How well do first-principles methods describe Mo9Se11 (P63/m)?

### Volume
| source | value | notes |
|---|---|---|
| r2SCAN | 24.12 Å³/atom | calculated |
| lab | 23.29 Å³/atom | 293 K, diffraction |